With PET-OMAD-S (machine-learned potential), we obtain for La2AsSb (Imma) a cell volume per atom of 31.5 Å3/atom.
Calculations on In2Ga3N3Sb2 (R3m) with WC yield a D(E) averaged from about 0.2 eV below to about 0.2 eV above E<sub>F</sub> of 0.176 states/eV per atom.
With PBEsol, we obtain for BaCoC<sub>2</sub>O<sub>6</sub> (R-3m) (ferromagnetically ordered) a D(E) averaged from about 0.4 eV below to about 0.4 eV above E<sub>F</sub> of 0.329 states/eV per atom, a spin polarization near the Fermi level of -99.87 % and a largest on-site spin moment of 2.537 μB.
Calculations on Ti<sub>3</sub>CrGe<sub>4</sub> (R-3m) with r2SCAN yield a net magnetic moment μ of 0.30 μB per atom.
Calculations on Ca<sub>2</sub>IrGaO<sub>6</sub> (C2/m) with MACE-MPA-0 (machine-learned potential) yield a bulk modulus B<sub>0</sub> of 148 GPa.
Calculations on BaSrZr<sub>3</sub>O<sub>8</sub> (Cm) with MACE-MPA-0 (machine-learned potential) yield an E<sub>form</sub> of -3.38 eV atom⁻¹.
With evGW0@r²SCAN, we obtain for ordered Cs<sub>0.5</sub>K<sub>0.5</sub>O (C2/c) a calculated minimum direct band gap of 4.294 eV.
With PET-OMat-S (machine-learned potential), we obtain for Ta<sub>4</sub>Co<sub>3</sub>Ir<sub>3</sub>Al<sub>6</sub> (Fmm2) (ordering with Fmm2 symmetry, 50% of pairs unlike) a cell volume per atom of 14.6 Å3/atom.
Calculations on ordered Hg<sub>0.5</sub>Cd<sub>0.5</sub>S<sub>0.25</sub>Te<sub>0.75</sub> (Pmmm) with LDA yield a calculated E<sub>g</sub> of 0.00 eV.
Calculations on FePtO<sub>3</sub> (R-3) with MACE-MPA-0 (machine-learned potential) (remark: not the ground state) yield a cell volume per atom of 11.6 Å3/atom.
With r2SCAN, we obtain for CoRuNi<sub>16</sub> (C2/m) a net magnetic moment μ of 0.83 μB per atom.
Calculations on CrB-type YGe with r2SCAN yield a bulk modulus B<sub>0</sub> of 84 GPa.
With HSE06, we obtain for ordered CdS<sub>0.5</sub>Se<sub>0.5</sub> (P3m1) a calculated minimum direct band gap of 1.449 eV.
Calculations on Fe<sub>6</sub>CoRh (P-4m2) with r2SCAN (remark: doubtful) yield a net magnetic moment μ of 2.36 μB per atom.
Calculations on Na<sub>2</sub>LaInSe<sub>4</sub> (P2/m) (in the Na<sub>2</sub>LaBiSe<sub>4</sub> lattice) with PET-MAD-S 1.6 (machine-learned potential) yield a bulk modulus B<sub>0</sub> of 31 GPa.
Calculations on Zr<sub>3</sub>Se<sub>5</sub>Te (R3) ((0001)-plane biaxial strain: -1.5%) with r²SCAN+D3(BJ) yield an out-of-plane strain ε<sub>⊥</sub> for the (0001) orientation of 0.658 %.
Calculations on Pd2CuSn (P4/mmm) with r2SCAN yield an E<sub>form</sub> of -0.32 eV atom⁻¹.
With r²SCAN+SOC, we obtain for Ti<sub>3</sub>V<sub>2</sub>C<sub>3</sub>N<sub>2</sub> (I4/mmm) (remark: doubtful: it includes the strain energy of another functional's geometry) an E<sub>form</sub> of -1.22 eV atom⁻¹.
Calculations on CuInW<sub>2</sub>O<sub>8</sub> (C2/c) with PBEsol yield an a-axis lattice constant of 9.546 Å, a lattice parameter b of 11.62 Å, a lattice constant c of 4.967 Å, a density of 8.127 g/cm3, a nearest-neighbor distance averaged over all atoms of 1.891 Å and a lattice angle β of the conventional cell of 91.49 degrees. Experimentally, it has a = 9.658, b = 11.65, c = 4.986 Å (X-ray diffraction, on the paper's own axes).
Calculations on Cs<sub>2</sub>NbO<sub>3</sub>F (I4mm) with LAK yield a cell volume per atom of 18.8 Å3/atom.
Calculations on MgZn6Te7 (R3m) with PET-OMat-S (machine-learned potential) yield an E<sub>form</sub> of -0.53 eV atom⁻¹.
Calculations on CuNiPt<sub>2</sub> (P-1) with PBEsol+DMFT yield a largest paramagnetic-state d-shell local moment at long times of 0.357 μB, a largest instantaneous d-electron local moment of 1.058 μB and an effective mass enhancement of 1.482.
Calculations on BaYAlO4 (Imma) with SevenNet-0 (machine-learned potential) (remark: without LO-TO splitting) yield a maximum zone-center phonon frequency (no LO-TO splitting) of 622 cm-1.
With OFR2, we obtain for VPt3Zn2 (P4/mmm) a calculated E<sub>g</sub> of 0.00 eV.